Computed values

HSE06+D3 run on trigonal Al1 As1 Se1 Si1 (P3m1), +1% uniaxial strain along [11-20] (remark: without LO-TO splitting) finished: highest phonon wavenumber at q = 0 (without LO–TO splitting) = 503 cm-1
SevenNet-0+D3(BJ) (machine-learned potential) run on monoclinic Ag1 Br1 Ca1 I2 (C2) (remark: without LO-TO splitting) finished: highest phonon wavenumber at q = 0 (without LO–TO splitting) = 178 cm-1
SevenNet-0 (machine-learned potential) run on trigonal ordered Cs0.5Rb1.5KAs (P3m1), -1% uniaxial strain along [0001] (remark: without LO-TO splitting) finished: highest phonon wavenumber at q = 0 (without LO–TO splitting) = 101 cm-1
DFT-r2SCAN run on rhombohedral I6 In1 La1 Rb2 (R3), at 1 GPa (remark: without LO-TO splitting) finished: highest phonon wavenumber at q = 0 (without LO–TO splitting) = 134 cm-1
DFT-PBEsol run on NaLuS2 (R-3m), -3% biaxial strain in the (0001) plane (remark: without LO-TO splitting) finished: highest phonon wavenumber at q = 0 (without LO–TO splitting) = 299 cm-1
MACE-MPA-0 (machine-learned potential) run on tetragonal Ag1 Li2 S4 Sb1 (I-42m) (remark: without LO-TO splitting) finished: highest phonon wavenumber at q = 0 (without LO–TO splitting) = 354 cm-1
DFT-PBEsol run on rhombohedral Br1 F6 K1 (R-3), on the lattice of KClF6 (remark: without LO-TO splitting) finished: highest phonon wavenumber at q = 0 (without LO–TO splitting) = 559 cm-1; vs observed: unstrained Br1 F6 K1 (R-3): highest zone-centre phonon 566 cm⁻¹ (powder, Raman spectroscopy at room temperature)
HISS run on tetragonal Mo1 Zn6 Zr1 (P4/mmm) (remark: without LO-TO splitting) finished: highest phonon wavenumber at q = 0 (without LO–TO splitting) = 227 cm-1